Computed values

formula	symmetry	system	experiment	theory	remark	result
Ti₈CN₃	C222, No. 21	+2.4% equibiaxial strain in (001)	-	PBEsol	-	density of states within about 0.4 eV of the Fermi level 0.514 states/eV per atom; energy relative to the unstrained cell 12.78 meV/atom; mean in-plane stress, positive in tension 6.848 GPa
tetragonal perovskite lead titanate	-	-	Young's modulus = 81 GPa (298 K), C11 = 235 GPa (single crystal, Brillouin scattering), C12 = 90 GPa (tetragonal), C13 = 70 GPa (tetragonal), C33 = 66 GPa (tetragonal)	rev-vdW-DF2	-	shear modulus (Hill average) 47.75 GPa; Young's modulus (Hill average) 119.6 GPa; elastic constant C11 244.2 GPa; elastic constant C12 102.0 GPa; elastic constant C13 72.62 GPa; elastic constant C33 51.64 GPa
titanium aluminide	R3̄m, No. 166	-	TiAl (P4/mmm): formation enthalpy = -80.2 kJ/mol	AM05	-	formation energy -0.19 eV/atom
silicon disulfide	-	atomically thin sheet	-	PBE+SOC	-	electron affinity 3.80 eV
hexagonal-diamond germanium	-	-	Ge (Fd-3m): volume = 22.63 Å³/atom (298 K, diffraction)	GFN1-xTB (tight binding)	-	volume 24.3 Å³/atom
phenacite-type germanium nitride	-	-1% equibiaxial strain in (0001)	-	r2SCAN+D3(BJ)	-	energy relative to the unstrained cell 3.435 meV/atom; mean in-plane stress, positive in tension -4.523 GPa
InBN₂	Pmm2, No. 25	-	-	LAK	doubtful: it includes the strain energy of another functional's geometry	formation energy -0.07 eV/atom
CdHgS₂	P3m1, No. 156	+1.5% equibiaxial strain in (0001)	-	PET-OMAD-S (machine-learned potential)	-	lowest optical phonon at the zone centre (negative if imaginary) 28.60 cm⁻¹
ZrCo₃Si₇	R3̄c, No. 167	-	-	PBE	-	lattice constant a 7.263 Å; lattice constant c 18.85 Å
IrCoNiSi₆	P3m1, No. 156	-	-	PBEsol	-	density 6.504 g/cm³; mean distance to the nearest neighbour 2.316 Å; lattice constant a 3.848 Å; lattice constant c 9.521 Å; mean distance from the Ir site to its 8 nearest neighbours 2.433 Å
magnesium oxide	-	-0.75% [110] uniaxial strain	unstrained MgO (Fm-3m): volume = 9.34 Å³/atom (296 K, diffraction)	PBE+D3(BJ)	-	volume 9.3 Å³/atom
L12 Ni₃Ge	-	-	-	LDA	-	mean Fermi velocity 1.677 10⁵ m/s
W₃MoS₃Se₅	Cm, No. 8	ε_biax = +1.6% in the (100) plane, all other strains zero	-	GFN1-xTB (tight binding)	-	energy relative to the unstrained cell 5.843 meV/atom; mean in-plane stress, positive in tension 3.092 GPa
3C-SiC	F-43m	-1.5% uniaxial strain along [110]	unstrained SiC (3C (zinc blende), F-43m): highest zone-centre phonon = 797.5 cm⁻¹ (292 K, FTIR reflectance)	PBE	without LO-TO splitting	highest zone-center phonon frequency 791 cm-1
BiSbSe₃	-	atomically thin sheet, isotropic in-plane strain of -1.2%	-	PBE	-	mean distance to the nearest neighbour 2.870 Å; height between the outermost atoms 7.058 Å; shortest distance from Se to its first shell of neighbours 2.811 Å; longest distance from Se to its first shell of neighbours 3.086 Å
Zn₃GeO₄	R3m, No. 160	-	-	MACE-MPA-0 (machine-learned potential)	doubtful: it includes the strain energy of another functional's geometry	formation energy -1.38 eV/atom
PdSnSb2	R3m	+2.25% shear strain between [11-20] and [1-100]	-	WC	-	theoretical band gap 0.00 eV
hexagonal cadmium telluride	-	-	CdTe (F-43m): volume = 34.01 Å³/atom (diffraction)	Stillinger-Weber (force field)	-	volume 34.0 Å³/atom
zincblende SiGe	-	+2% strain along the [111] axis, no transverse cell relaxation	Si0.5Ge0.5 (alloy, amorphous): optical gap = 1.45 eV (film, hydrogenated a-Si,Ge:H, about 50 at.% Ge, glow discharge, Tauc plot)	GFN1-xTB (tight binding)	-	theoretical band gap 0.34 eV
w-boron nitride	-	-	BN (hexagonal, P63/mmc): band gap = 5.95 eV (single crystal, direct, estimated from experiment)	GW (G0W0@PBE)	-	theoretical band gap 6.82 eV
MoTaN₂	P4/mmm, No. 123	-	-	PET-OMAD-S (machine-learned potential)	-	bulk modulus 330 GPa
hcp titanium	-	ε_biax = +1% in the (0001) plane, all other strains zero	-	MACE-MPA-0 (machine-learned potential)	-	lowest optical phonon at the zone centre (negative if imaginary) 104.5 cm⁻¹
CdInGaSe₄	I4̄, No. 82	-4.5% equibiaxial strain in (110)	-	PBE+SOC	-	mean electron effective mass 0.11 m_e
Mn₂SeTe	C222, No. 21	-	-	PBEsol	-	hole mass (harmonic mean over directions) 1.350 m_e; shear modulus (Hill average) 10.25 GPa; Young's modulus (Hill average) 28.63 GPa; largest spin moment on one atom 3.861 μB; Poisson's ratio (Hill average) 0.396; longitudinal speed of sound in a polycrystal 3.413 km/s
CsPbClBr₂	P4/mmm, No. 123	at a pressure of 0.5 GPa	CsPbClBr2 (phase not stated) at ambient pressure: band gap = 2.57 eV (polycrystal)	HSE06	-	theoretical band gap 2.47 eV
TaWSe₄	P6̄m2, No. 187	-	-	PBE+D3(BJ)	-	density of states within about 0.2 eV of the Fermi level 0.434 states/eV per atom
hexagonal delafossite ScCuO₂	-	-	-	PBE	-	static dielectric constant 14.1
MoSSe	P-6m2	-	-	GFN1-xTB (tight binding)	doubtful: it relaxed to a cell whose proportions differ from the given one's by over 8%	volume 19.0 Å³/atom
cubic CoPb₂TeO₆	-	+3% equibiaxial strain in (001)	-	PBEsol	not the ground state	net magnetic moment 0.30 μB/atom
SbTaCl8	P2	-	-	PET-OMat-S+D3(BJ) (machine-learned potential)	-	volume 29.0 Å³/atom
Li2ScTa	Pmm2	-	-	PBE	-	volume 19.2 Å³/atom
ZrO2	Pca21	-3% biaxial strain in the (001) plane, other dimensions held	unstrained ZrO2 (phase not stated): band gap = 5.8 eV (indirect)	WC	-	theoretical band gap 3.87 eV